When the (100) surface of vanadium niobium oxide VNbO4 in P-421m (9.4 Å film) is calculated with PBEsol, the electron work function is 5.28 eV. We ran r2SCAN on the (001) surface of MgAg2 in Immm (4.4 Å film) and found that its electron work function is 4.11 eV. When a 2D slab of CdTiBr5Cl is calculated with HSE03, the electron affinity (EA) is 5.25 eV. When BeTe in F-43m is calculated with PBE, the hole effective mass m_h* harmonically averaged over directions is 0.278 m0. We ran PBEsol on ordered Si0.125Ge0.875 in P-43m and found that its transverse acoustic velocity v_T in polycrystalline form is 3.199 km/s and its θ_D^el is 372.7 K. When the InAlPSb(11-20) surface in R3m (8.6 Å film) is calculated with PBE, the VBM depth below vacuum is 5.07 eV. We ran PET-OMat-S (machine-learned potential) on CdPb2Hg3S3Se3 in P31m and found that its volume is 31.8 Å3/atom. We ran PBEsol+D3(BJ) on Al2AsI in Cm and found that its theoretical bandgap energy is 0.00 eV. When the (110) surface of ZnTe (F-43m) is measured, the ionisation energy is 5.75 eV ((110) face). We ran WC on the (110) surface of zinc telluride ZnTe in F-43m (4.4 Å film) and found that its VBM depth below vacuum is 5.41 eV. We ran PET-OMat-S (machine-learned potential) on Cd5ZnP2As2 in Cmmm and found that its K_0 is 30 GPa. When a neutral Li interstitial in Al3BN4 in P-42m (under +2.4% of biaxial strain in the (001) plane, 32-atom cell) is calculated with PBEsol, the total spin magnetic moment of the cell is 0.969 μB and the largest atomic spin magnetic moment is 0.162 μB. We ran PBE on the (001) surface of TaNb2C3 in Immm (4.8 Å film) and found that its ⟨d_NN⟩ is 2.181 Å, its film thickness t from the outermost nuclear positions is 3.155 Å and its closest atom–atom distance is 2.125 Å. When a neutral O vacancy (next to 1 Hf and 1 Nb) in Ba2HfNbO6 in P4/mmm (30-atom cell, from the pure elements) is calculated with SevenNet-l3i5 (machine-learned potential), the formation energy is 6.15 eV. When carbon incorporated on the nitrogen sublattice (next to 1 Al and 5 Sc) in scandium indium aluminum nitride Sc6InAlN8 in Pmmm (6.25% C) is calculated with PBE, the theoretical gap between the highest occupied and lowest unoccupied levels is 0.000 eV and the theoretical largest spacing between adjacent energy levels near the Fermi level is 0.220 eV. When the Ca2NH(10-10) surface in P-3m1 (15.0 Å film) is calculated with HSE06@PBE, the theoretical E_g (direct) is 1.492 eV. When the zirconium tin platinum sulfide Zr2SnPtS8 in C2/m is calculated with GFN1-xTB (tight binding) (remark: doubtful: it relaxed to a cell whose proportions differ from the given one's by over 8%), the K_0 is 52 GPa. We ran PBE on the (11-20) surface of Pd-Ni compound PdNi in P-6m2 (6.8 Å film) and found that its ⟨d_NN⟩ is 2.466 Å, its film thickness t from the outermost nuclear positions is 5.518 Å and its closest atom–atom distance is 2.355 Å. When a 2D slab of GeS2 in P42/nmc (1 layer) is calculated with PBE+D3, the VBM depth below vacuum is 5.65 eV. When a neutral silicon-on-platinum antisite (site 4 of 4) in ordered PtGe0.25Si0.75 in Pm (32-atom cell) is calculated with r2SCAN, the electronic density of states near the Fermi level (within about 0.4 eV) is 0.277 states/eV per atom. We ran vdW-DF-cx on the tantalum niobium nitride Ta2NbN3 in P-6m2 and found that its electronic density of states near the Fermi level (within about 0.4 eV) is 0.083 states/eV per atom. When the (11-20) surface of potassium yttrium sulfide KYS2 in R-3m (6.1 Å film) is calculated with revPBE, the VBM depth below vacuum is 4.16 eV. When ZrSn3Si4S2O14 in Pm is calculated with r2SCAN, the density ρ is 4.610 g/cm3, the ⟨d_NN⟩ is 1.734 Å, the lattice parameter a is 6.118 Å, the lattice constant b is 6.663 Å, the unit-cell edge length c is 7.543 Å and the cell angle beta (conventional cell) is 96.69 °. We ran rSCAN on Ag12AlSiSb2 in Fmm2 (remark: doubtful: it includes the strain energy of another functional's geometry) and found that its E_f is 0.09 eV atom⁻¹. When the Ga3P2As(110) surface in Cmc21 (11.4 Å film) is calculated with PET-MAD-S 1.6 (machine-learned potential), the surface energy per unit area is 0.72 J m-2. We ran GFN1-xTB (tight binding) on the copper silver iodide CuAgI2 in P-4m2 and found that its K_0 is 47 GPa. We ran HSE06@PBE on the PbSO3(010) surface in P21/m (10.6 Å film) and found that its theoretical bandgap energy is 4.19 eV. Experimentally, VTe2 (P-3m1) has a = 3.689, c = 6.405 Å (CdI2 type). When CdI2-type VTe2 is calculated with PBE+D3(BJ), the lattice parameter a is 3.570 Å, the unit-cell edge length c is 6.332 Å, the density ρ is 7.273 g/cm3, the ⟨d_NN⟩ is 2.673 Å and the average layer-to-layer distance is 6.332 Å. We ran PBE0@PBE on the ordered Sr0.5Ca0.5H2(100) surface in Pmn21 (3.7 Å film) and found that its electron affinity (EA) is 0.87 eV. We ran AM05 on ordered Zr0.5Ti0.5Si2 in Amm2 and found that its electronic density of states near the Fermi level (within about 0.2 eV) is 0.231 states/eV per atom. We ran PBEsol on SnSi2Ge3 in P3m1 (remark: without LO-TO splitting) and found that its ω_max(Γ) is 392 1/cm. When a neutral vacant aluminum site (next to 8 Al, 2 Nb and 2 Ta) in ordered Ta0.5Nb0.5Al3 in C2/m (24-atom cell, from the pure elements) is calculated with PET-OMAD-S (machine-learned potential), the formation energy is 1.98 eV. When the Ag2ZnSiSe4(100) surface in I-4 (9.0 Å film) is calculated with PBE, the ⟨d_NN⟩ is 2.369 Å, the film thickness t from the outermost nuclear positions is 9.345 Å and the closest atom–atom distance is 2.216 Å.